Q: What does AFQMC give for RbBaP (F-43m, #216)?
A: The volume is 38.4 Å³/atom.

Task: estimate the r2SCAN meta-GGA result for Nb₄PdIn (Cmmm, #65).
Answer: volume 17.8 Å³/atom

Q: What does PET-OMAD-S (machine-learned potential) give for Y₂CdAg (Fm-3m, #225)?
A: The volume is 24.0 Å³/atom.

Q: What does rVV10 give for CoPt2NiAl4 (Pmmm)?
A: The volume is 13.5 Å³/atom.

Task: estimate the GFN1-xTB (tight binding) result for Nb₄Se₃S₃ (Pm, #6) (1 + 1 superlattice).
Answer: volume 17.3 Å³/atom

Q: What does EAM (force field) give for Ti₆NiPt (Pm-3, #200) (1 + 1 superlattice)?
A: The volume is 16.7 Å³/atom.

Q: What does DFT (PBEsol) give for zinc-blende GaSb (F-43m)?
A: The volume is 28.5 Å³/atom.

Q: What does PET-MAD-S 1.6 (machine-learned potential) give for tetragonal AIS?
A: The volume is 24.6 Å³/atom.
When AgInS2 (I-42d) is measured, the volume is 24.16 Å³/atom (diffraction).

Task: estimate the HSE06 hybrid DFT result for La₂Lu₂Ge₂O (I4/mmm, #139).
Answer: volume 23.5 Å³/atom

Q: What does HSE06 hybrid DFT give for Ca₂Rh₂SiGeN₂ (P2₁/m, #11) (2 + 2 superlattice)?
A: The volume is 16.1 Å³/atom.

Task: estimate the HISS+SOC result for Ta₂Ti₂WRu₃ (P4mm, #99) (2 + 2 superlattice).
Answer: volume 15.3 Å³/atom

Task: estimate the HSE06 hybrid DFT result for post-perovskite calcium iridate.
Answer: volume 11.3 Å³/atom
In experiments on it, the volume is 11.29 Å³/atom (2 K, diffraction).